GGA-PBEsol predicts that PbSi4C5 (#156) has a ρ of 5.383 g cm⁻³, an average nearest-neighbour interatomic distance of 1.905 Å, a lattice parameter along the a axis of 3.195 Å, a unit-cell parameter c of 13.25 Å and an average of the 4 shortest interatomic distances from the Pb site of 2.167 Å.
r²SCAN gives Ta6VSiC4 (#187) a ρ of 12.81 g cm⁻³, an average nearest-neighbour interatomic distance of 2.293 Å, a lattice parameter along the a axis of 3.125 Å, a unit-cell parameter c of 18.59 Å and a mean first-shell distance at the Ta site of 2.211 Å.
GGA-PBEsol predicts that Nd2HgGeO6 (#123) has a ρ of 8.305 g cm⁻³, an average nearest-neighbour interatomic distance of 2.092 Å, a lattice parameter along the a axis of 4.003 Å, a unit-cell parameter c of 8.207 Å and an average of the 2 shortest interatomic distances from the Ge site of 1.769 Å.
GGA-PBE predicts that ThCr2Si2-type Co2ScSi2 has a ρ of 5.322 g cm⁻³, an average nearest-neighbour interatomic distance of 2.377 Å, a lattice parameter along the a axis of 3.772 Å, a unit-cell parameter c of 9.607 Å and an average of the 16 shortest interatomic distances from the Sc site of 2.987 Å.
GGA-PBEsol gives Pb2HfTiO6 (#38) a ρ of 9.247 g cm⁻³, an average nearest-neighbour interatomic distance of 2.041 Å, a lattice parameter along the a axis of 4.018 Å, a b of 7.986 Å and a unit-cell parameter c of 8.246 Å.
GGA-PBEsol predicts that CuAu-ordered Ga2AsSb (P-4m2) (remark: doubtful) has a ρ of 5.458 g cm⁻³.
r²SCAN predicts that CaFe2Si4O12 (#5) (remark: not the ground state) has a ρ of 3.516 g cm⁻³, an average nearest-neighbour interatomic distance of 1.691 Å, a lattice parameter along the a axis of 9.672 Å, a b of 8.825 Å, a unit-cell parameter c of 5.280 Å and a conventional unit cell angle β of 107.1 degrees.
DFT-LDA predicts that Cd2Mg2S3Se (#25) has a ρ of 3.917 g cm⁻³, an average nearest-neighbour interatomic distance of 2.471 Å, a lattice parameter along the a axis of 4.083 Å, a b of 4.085 Å, a unit-cell parameter c of 11.40 Å and an average of the 4 shortest interatomic distances from the Mg site of 2.458 Å.
rev-vdW-DF2 predicts that HfWSSe3 (#156) has a ρ of 7.998 g cm⁻³, an average nearest-neighbour interatomic distance of 2.570 Å, a lattice parameter along the a axis of 3.442 Å, a unit-cell parameter c of 12.78 Å and an average of the 6 shortest interatomic distances from the Hf site of 2.591 Å.
GGA-PBEsol predicts that orthorhombic LaScO3 has a ρ of 5.875 g cm⁻³, an average nearest-neighbour interatomic distance of 2.147 Å, a lattice parameter along the a axis of 5.773 Å, a b of 8.047 Å, a unit-cell parameter c of 5.642 Å and a shortest interatomic distance involving Sc of 2.089 Å. When LaScO3 (Pnma) is measured, the density is 5.786 g/cm³ (perovskite, from unit-cell volume) and a = 5.794, b = 8.095, c = 5.678 Å (295 K, on the paper's own axes).
GGA-PBE gives BaAl2ZrO6 (#155) a ρ of 5.606 g cm⁻³, an average nearest-neighbour interatomic distance of 2.017 Å, a lattice parameter along the a axis of 5.401 Å, a unit-cell parameter c of 13.31 Å and an average of the 3 shortest interatomic distances from the Ba site of 2.523 Å.
GGA-PBEsol predicts that IrCoNi2Si4 (Pm) has a ρ of 8.064 g cm⁻³, an average nearest-neighbour interatomic distance of 2.293 Å, a lattice parameter along the a axis of 5.249 Å, a b of 3.204 Å, a unit-cell parameter c of 5.888 Å and a conventional unit cell angle β of 90.02 degrees.
GGA-PBE gives Pb6GaBi (#166) a ρ of 10.34 g cm⁻³, an average nearest-neighbour interatomic distance of 3.375 Å, a lattice parameter along the a axis of 5.532 Å, a unit-cell parameter c of 27.66 Å and a mean first-shell distance at the Pb site of 3.540 Å.
GGA-PBE gives InGaAsP (#8) a ρ of 4.827 g cm⁻³, an average nearest-neighbour interatomic distance of 2.472 Å, a lattice parameter along the a axis of 13.57 Å, a b of 8.224 Å, a unit-cell parameter c of 9.855 Å and a conventional unit cell angle β of 133.4 degrees.
GGA-PBE predicts that Cr2MoN3 (#71) has a ρ of 7.173 g cm⁻³, an average nearest-neighbour interatomic distance of 2.066 Å, a lattice parameter along the a axis of 2.936 Å, a b of 4.184 Å, a unit-cell parameter c of 9.121 Å and an average of the 6 shortest interatomic distances from the Cr site of 2.079 Å.
GGA-PBEsol predicts that IrAg3 (#25) has a ρ of 13.50 g cm⁻³, an average nearest-neighbour interatomic distance of 2.727 Å, a lattice parameter along the a axis of 2.727 Å, a b of 4.715 Å, a unit-cell parameter c of 4.935 Å and an average of the 12 shortest interatomic distances from the Ir site of 2.817 Å.